Simulation summary

formula	symmetry	method	result	observed
monoclinic ordered AgInSe0.5S1.5	C2	Boltzmann equation in r2SCAN+rVV10	fractional contribution of intermode tunnelling to κ_ph at room temperature from the phonon Boltzmann equation in r2SCAN 22.00 %; ratio of κ_L in the most conductive direction to that in the least conductive at room temperature (Boltzmann transport, r²SCAN) 1.40; smallest principal value of the lattice thermal conductivity tensor at room temperature from the Boltzmann transport equation with r²SCAN 0.45 W/mK; mean relative phonon linewidth at room temperature (BTE, r2SCAN) 4.80 %; average κ_L at room temperature (BTE, r2SCAN) 0.53 W/mK	-
Sr5Nb4O15	P-3c1	Boltzmann equation in r2SCAN	fractional contribution of intermode tunnelling to κ_ph at room temperature from the phonon Boltzmann equation in r2SCAN 40.12 %; mean relative phonon linewidth at room temperature (BTE, r2SCAN) 3.69 %	-
hexagonal YHS	P-6m2	Boltzmann equation in r2SCAN	fractional contribution of intermode tunnelling to κ_ph at room temperature from the phonon Boltzmann equation in r2SCAN 0.00 %; ratio of κ_L in the most conductive direction to that in the least conductive at room temperature (Boltzmann transport, r²SCAN) 1.30; smallest principal value of the lattice thermal conductivity tensor at room temperature from the Boltzmann transport equation with r²SCAN 23.96 W/mK; mean relative phonon linewidth at room temperature (BTE, r2SCAN) 0.40 %; lattice thermal conductivity (κ_xx + κ_yy + κ_zz)/3 at room temperature in r2SCAN 28.7 W/mK	-
tetragonal Ca3Nb2O8	I41/a	Boltzmann equation in r2SCAN	fractional contribution of intermode tunnelling to κ_ph at room temperature from the phonon Boltzmann equation in r2SCAN 44.00 %; mean phonon Γ/ω (r2SCAN, 300 K) 3.9 %	-
GeSi2Te6	C2/c	Boltzmann equation in r2SCAN+rVV10	fractional contribution of intermode tunnelling to κ_ph at room temperature from the phonon Boltzmann equation in r2SCAN 11.09 %; ratio of κ_L in the most conductive direction to that in the least conductive at room temperature (Boltzmann transport, r²SCAN) 1.41; smallest principal value of the lattice thermal conductivity tensor at room temperature from the Boltzmann transport equation with r²SCAN 0.79 W/mK; mean relative phonon linewidth at room temperature (BTE, r2SCAN) 1.84 %; average κ_L at room temperature (BTE, r2SCAN) 0.92 W/mK	-
monoclinic Mn5O8	C2/m	Boltzmann equation in r2SCAN	fractional contribution of intermode tunnelling to κ_ph at room temperature from the phonon Boltzmann equation in r2SCAN 2.83 %; mean relative phonon linewidth at room temperature (BTE, r2SCAN) 1.15 %	-
YAG (Y3Al5O12)	-	Boltzmann equation in r2SCAN	fractional contribution of intermode tunnelling to κ_ph at room temperature from the phonon Boltzmann equation in r2SCAN 11.46 %; ratio of κ_L in the most conductive direction to that in the least conductive at room temperature (Boltzmann transport, r²SCAN) 1.00; smallest principal value of the lattice thermal conductivity tensor at room temperature from the Boltzmann transport equation with r²SCAN 9.56 W/mK; mean phonon Γ/ω (r2SCAN, 300 K) 1.2 %; lattice thermal conductivity (κ_xx + κ_yy + κ_zz)/3 at room temperature in r2SCAN 9.56 W/mK	thermal conductivity 0.13 W/(cm K) (garnet, single crystal)
rhombohedral SrZr(BO3)2	R-3	Boltzmann equation in r2SCAN	fractional contribution of intermode tunnelling to κ_ph at room temperature from the phonon Boltzmann equation in r2SCAN 6.27 %; ratio of κ_L in the most conductive direction to that in the least conductive at room temperature (Boltzmann transport, r²SCAN) 1.51; lowest directional κ_L at room temperature (r2SCAN) 3.48 W/mK; mean relative phonon linewidth at room temperature (BTE, r2SCAN) 2.26 %; average κ_L at room temperature (BTE, r2SCAN) 4.66 W/mK	-
tetragonal ordered Mg0.5Cd0.25Zn0.25Se	I-42m	Boltzmann equation in r2SCAN	fractional contribution of intermode tunnelling to κ_ph at room temperature from the phonon Boltzmann equation in r2SCAN 1.00 %; ratio of κ_L in the most conductive direction to that in the least conductive at room temperature (Boltzmann transport, r²SCAN) 1.23; smallest principal value of the lattice thermal conductivity tensor at room temperature from the Boltzmann transport equation with r²SCAN 6.57 W/mK; mean relative phonon linewidth at room temperature (BTE, r2SCAN) 0.90 %; lattice thermal conductivity (κ_xx + κ_yy + κ_zz)/3 at room temperature in r2SCAN 7.59 W/mK	-
2H-WS2	P63/mmc	Boltzmann equation in r2SCAN+rVV10	fractional contribution of intermode tunnelling to κ_ph at room temperature from the phonon Boltzmann equation in r2SCAN 0.02 %; ratio of κ_L in the most conductive direction to that in the least conductive at room temperature (Boltzmann transport, r²SCAN) 51.70; smallest principal value of the lattice thermal conductivity tensor at room temperature from the Boltzmann transport equation with r²SCAN 3.87 W/mK; mean relative phonon linewidth at room temperature (BTE, r2SCAN) 0.13 %; average κ_L at room temperature (BTE, r2SCAN) 134.83 W/mK; mean phonon thermal conductivity κ_ph at room temperature and 20 nm grain size calculated using r2SCAN with van der Waals corrections 9.02 W/mK	thermal conductivity 53 W/(m K) (bilayer)
tetragonal Cd5OSe4	I-4m2	Boltzmann equation in r2SCAN	fractional contribution of intermode tunnelling to κ_ph at room temperature from the phonon Boltzmann equation in r2SCAN 4.55 %; κ_ph anisotropy (most conductive over least conductive direction) at room temperature in r2SCAN 1.62; lowest directional κ_L at room temperature (r2SCAN) 1.93 W/mK; mean phonon Γ/ω (r2SCAN, 300 K) 2.9 %; average κ_L at room temperature (BTE, r2SCAN) 2.72 W/mK	-
clinopyroxene MgGeO3	C2/c	Boltzmann equation in r2SCAN	fractional contribution of intermode tunnelling to κ_ph at room temperature from the phonon Boltzmann equation in r2SCAN 4.00 %; ratio of κ_L in the most conductive direction to that in the least conductive at room temperature (Boltzmann transport, r²SCAN) 1.83; smallest principal value of the lattice thermal conductivity tensor at room temperature from the Boltzmann transport equation with r²SCAN 9.86 W/mK; mean relative phonon linewidth at room temperature (BTE, r2SCAN) 1.10 %; average κ_L at room temperature (BTE, r2SCAN) 12.72 W/mK	-
cinnabar (HgS)	P3221	Boltzmann equation in r2SCAN+rVV10	fractional contribution of intermode tunnelling to κ_ph at room temperature from the phonon Boltzmann equation in r2SCAN 7.38 %; ratio of κ_L in the most conductive direction to that in the least conductive at room temperature (Boltzmann transport, r²SCAN) 1.51; smallest principal value of the lattice thermal conductivity tensor at room temperature from the Boltzmann transport equation with r²SCAN 1.05 W/mK; mean relative phonon linewidth at room temperature (BTE, r2SCAN) 3.16 %; average κ_L at room temperature (BTE, r2SCAN) 1.22 W/mK	-
triclinic Nb2Se9	P-1	Boltzmann equation in r2SCAN+rVV10	fractional contribution of intermode tunnelling to κ_ph at room temperature from the phonon Boltzmann equation in r2SCAN 9.61 %; ratio of κ_L in the most conductive direction to that in the least conductive at room temperature (Boltzmann transport, r²SCAN) 6.05; smallest principal value of the lattice thermal conductivity tensor at room temperature from the Boltzmann transport equation with r²SCAN 0.48 W/mK; mean relative phonon linewidth at room temperature (BTE, r2SCAN) 3.22 %; average κ_L at room temperature (BTE, r2SCAN) 1.35 W/mK	-
tetragonal BeAl2SiN4	I-42m	Boltzmann equation in r2SCAN+rVV10	fractional contribution of intermode tunnelling to κ_ph at room temperature from the phonon Boltzmann equation in r2SCAN 0.21 %; ratio of κ_L in the most conductive direction to that in the least conductive at room temperature (Boltzmann transport, r²SCAN) 1.18; smallest principal value of the lattice thermal conductivity tensor at room temperature from the Boltzmann transport equation with r²SCAN 109.30 W/mK; mean relative phonon linewidth at room temperature (BTE, r2SCAN) 0.24 %; average κ_L at room temperature (BTE, r2SCAN) 115.68 W/mK	-
Y3ScS6	R-3	Boltzmann equation in r2SCAN+rVV10	fractional contribution of intermode tunnelling to κ_ph at room temperature from the phonon Boltzmann equation in r2SCAN 5.85 %; ratio of κ_L in the most conductive direction to that in the least conductive at room temperature (Boltzmann transport, r²SCAN) 1.21; smallest principal value of the lattice thermal conductivity tensor at room temperature from the Boltzmann transport equation with r²SCAN 4.46 W/mK; mean relative phonon linewidth at room temperature (BTE, r2SCAN) 1.30 %; mean phonon thermal conductivity κ_ph at room temperature calculated using r2SCAN with van der Waals corrections 5.1 W/mK	-
La2InO2	I4/mmm	Boltzmann equation in r2SCAN	fractional contribution of intermode tunnelling to κ_ph at room temperature from the phonon Boltzmann equation in r2SCAN 2.39 %; mean phonon Γ/ω (r2SCAN, 300 K) 2.6 %	-
Sr2SnS4	Pnma	Boltzmann equation in r2SCAN	fractional contribution of intermode tunnelling to κ_ph at room temperature from the phonon Boltzmann equation in r2SCAN 7.27 %; ratio of κ_L in the most conductive direction to that in the least conductive at room temperature (Boltzmann transport, r²SCAN) 1.81; smallest principal value of the lattice thermal conductivity tensor at room temperature from the Boltzmann transport equation with r²SCAN 1.62 W/mK; mean relative phonon linewidth at room temperature (BTE, r2SCAN) 2.17 %; lattice thermal conductivity (κ_xx + κ_yy + κ_zz)/3 at room temperature in r2SCAN 2.4 W/mK	-
monazite-type CaSeO4	P21/c	Boltzmann equation in r2SCAN	fractional contribution of intermode tunnelling to κ_ph at room temperature from the phonon Boltzmann equation in r2SCAN 27.80 %; ratio of κ_L in the most conductive direction to that in the least conductive at room temperature (Boltzmann transport, r²SCAN) 1.09; smallest principal value of the lattice thermal conductivity tensor at room temperature from the Boltzmann transport equation with r²SCAN 1.59 W/mK; mean phonon Γ/ω (r2SCAN, 300 K) 3.7 %; lattice thermal conductivity (κ_xx + κ_yy + κ_zz)/3 at room temperature in r2SCAN 1.65 W/mK	-
chalcopyrite CuGaTe2	-	Boltzmann equation in r2SCAN+rVV10	fractional contribution of intermode tunnelling to κ_ph at room temperature from the phonon Boltzmann equation in r2SCAN 1.23 %; ratio of κ_L in the most conductive direction to that in the least conductive at room temperature (Boltzmann transport, r²SCAN) 1.00; smallest principal value of the lattice thermal conductivity tensor at room temperature from the Boltzmann transport equation with r²SCAN 13.17 W/mK; mean relative phonon linewidth at room temperature (BTE, r2SCAN) 1.00 %; average κ_L at room temperature (BTE, r2SCAN) 13.20 W/mK	thermal conductivity 7.4 W/(m K) (300 K)
tetragonal ordered Cd0.5Zn0.5Te	I-42d	Boltzmann equation in r2SCAN+rVV10	fractional contribution of intermode tunnelling to κ_ph at room temperature from the phonon Boltzmann equation in r2SCAN 2.00 %; maximum-to-minimum directional phonon thermal conductivity ratio at room temperature from vdW-corrected r²SCAN 1.09; lowest directional κ_L at room temperature (r2SCAN+vdW) 5.08 W/mK; average frequency-normalised phonon broadening at room temperature from r2SCAN including dispersion interactions 1.5 %; average κ_L at room temperature (BTE, r2SCAN) 5.38 W/mK	Cd0.5Zn0.5Te (alloy, F-43m): thermal conductivity 2.473 W/(m K) (295 K, photopyroelectric diffusivity and effusivity)
rhombohedral La4Ti3O12	R-3	Boltzmann equation in r2SCAN	fractional contribution of intermode tunnelling to κ_ph at room temperature from the phonon Boltzmann equation in r2SCAN 23.79 %; ratio of κ_L in the most conductive direction to that in the least conductive at room temperature (Boltzmann transport, r²SCAN) 1.11; smallest principal value of the lattice thermal conductivity tensor at room temperature from the Boltzmann transport equation with r²SCAN 2.58 W/mK; mean relative phonon linewidth at room temperature (BTE, r2SCAN) 3.29 %; average κ_L at room temperature (BTE, r2SCAN) 2.76 W/mK; mean phonon thermal conductivity κ_ph at room temperature and 20 nm grain size calculated with the r2SCAN functional 1.75 W/mK	-
hexagonal Li2O2	-	Boltzmann equation in r2SCAN	fractional contribution of intermode tunnelling to κ_ph at room temperature from the phonon Boltzmann equation in r2SCAN 8.00 %; ratio of κ_L in the most conductive direction to that in the least conductive at room temperature (Boltzmann transport, r²SCAN) 1.28; smallest principal value of the lattice thermal conductivity tensor at room temperature from the Boltzmann transport equation with r²SCAN 5.70 W/mK; mean relative phonon linewidth at room temperature (BTE, r2SCAN) 4.00 %; lattice thermal conductivity (κ_xx + κ_yy + κ_zz)/3 at room temperature in r2SCAN 6.75 W/mK	-
cubic K2Sn2O3	-	Boltzmann equation in r2SCAN+rVV10	fractional contribution of intermode tunnelling to κ_ph at room temperature from the phonon Boltzmann equation in r2SCAN 15.11 %; ratio of κ_L in the most conductive direction to that in the least conductive at room temperature (Boltzmann transport, r²SCAN) 1.00; smallest principal value of the lattice thermal conductivity tensor at room temperature from the Boltzmann transport equation with r²SCAN 1.51 W/mK; mean relative phonon linewidth at room temperature (BTE, r2SCAN) 4.05 %; mean phonon thermal conductivity κ_ph at room temperature calculated using r2SCAN with van der Waals corrections 1.51 W/mK	-
orthorhombic InS	Pnnm	Boltzmann equation in r2SCAN+rVV10	fractional contribution of intermode tunnelling to κ_ph at room temperature from the phonon Boltzmann equation in r2SCAN 1.71 %; maximum-to-minimum directional phonon thermal conductivity ratio at room temperature from vdW-corrected r²SCAN 2.35; lowest directional κ_L at room temperature (r2SCAN+vdW) 3.38 W/mK; average frequency-normalised phonon broadening at room temperature from r2SCAN including dispersion interactions 1.9 %; average κ_L at room temperature (BTE, r2SCAN) 5.66 W/mK	-
Y3InS6	Pnnm	Boltzmann equation in r2SCAN	fractional contribution of intermode tunnelling to κ_ph at room temperature from the phonon Boltzmann equation in r2SCAN 23.42 %; ratio of κ_L in the most conductive direction to that in the least conductive at room temperature (Boltzmann transport, r²SCAN) 2.60; lowest directional κ_L at room temperature (r2SCAN) 1.03 W/mK; mean relative phonon linewidth at room temperature (BTE, r2SCAN) 2.72 %; average κ_L at room temperature (BTE, r2SCAN) 1.61 W/mK	-
Sc3Al5O12	Ia-3d	Boltzmann equation in r2SCAN	fractional contribution of intermode tunnelling to κ_ph at room temperature from the phonon Boltzmann equation in r2SCAN 31.90 %; ratio of κ_L in the most conductive direction to that in the least conductive at room temperature (Boltzmann transport, r²SCAN) 1.00; smallest principal value of the lattice thermal conductivity tensor at room temperature from the Boltzmann transport equation with r²SCAN 5.18 W/mK; mean relative phonon linewidth at room temperature (BTE, r2SCAN) 2.56 %; average κ_L at room temperature (BTE, r2SCAN) 5.18 W/mK; mean phonon thermal conductivity κ_ph at room temperature and 20 nm grain size calculated with the r2SCAN functional 3.1 W/mK	-
orthorhombic Zr3RhO	Cmcm	Boltzmann equation in r2SCAN	fractional contribution of intermode tunnelling to κ_ph at room temperature from the phonon Boltzmann equation in r2SCAN 4.51 %; mean relative phonon linewidth at room temperature (BTE, r2SCAN) 2.07 %	-
tetragonal Cd4BeS5	I-4	Boltzmann equation in r2SCAN+rVV10	fractional contribution of intermode tunnelling to κ_ph at room temperature from the phonon Boltzmann equation in r2SCAN 1.77 %; ratio of κ_L in the most conductive direction to that in the least conductive at room temperature (Boltzmann transport, r²SCAN) 1.27; smallest principal value of the lattice thermal conductivity tensor at room temperature from the Boltzmann transport equation with r²SCAN 4.63 W/mK; mean relative phonon linewidth at room temperature (BTE, r2SCAN) 1.26 %; average κ_L at room temperature (BTE, r2SCAN) 5.47 W/mK	-
trigonal AlSiO3	P-31m	Boltzmann equation in r2SCAN	fractional contribution of intermode tunnelling to κ_ph at room temperature from the phonon Boltzmann equation in r2SCAN 1.00 %; ratio of κ_L in the most conductive direction to that in the least conductive at room temperature (Boltzmann transport, r²SCAN) 1.50; smallest principal value of the lattice thermal conductivity tensor at room temperature from the Boltzmann transport equation with r²SCAN 45.72 W/mK; mean relative phonon linewidth at room temperature (BTE, r2SCAN) 0.50 %; lattice thermal conductivity (κ_xx + κ_yy + κ_zz)/3 at room temperature in r2SCAN 61.0 W/mK	-
orthorhombic CaSO3	Pnma	Boltzmann equation in r2SCAN	fractional contribution of intermode tunnelling to κ_ph at room temperature from the phonon Boltzmann equation in r2SCAN 15.45 %; ratio of κ_L in the most conductive direction to that in the least conductive at room temperature (Boltzmann transport, r²SCAN) 1.27; smallest principal value of the lattice thermal conductivity tensor at room temperature from the Boltzmann transport equation with r²SCAN 2.57 W/mK; mean relative phonon linewidth at room temperature (BTE, r2SCAN) 3.48 %; lattice thermal conductivity (κ_xx + κ_yy + κ_zz)/3 at room temperature in r2SCAN 2.81 W/mK	-
monoclinic Cu2CdGeSeS3	Cm	Boltzmann equation in r2SCAN	fractional contribution of intermode tunnelling to κ_ph at room temperature from the phonon Boltzmann equation in r2SCAN 2.58 %; ratio of κ_L in the most conductive direction to that in the least conductive at room temperature (Boltzmann transport, r²SCAN) 1.43; smallest principal value of the lattice thermal conductivity tensor at room temperature from the Boltzmann transport equation with r²SCAN 3.31 W/mK; mean phonon Γ/ω (r2SCAN, 300 K) 2.9 %; lattice thermal conductivity (κ_xx + κ_yy + κ_zz)/3 at room temperature in r2SCAN 4.16 W/mK	-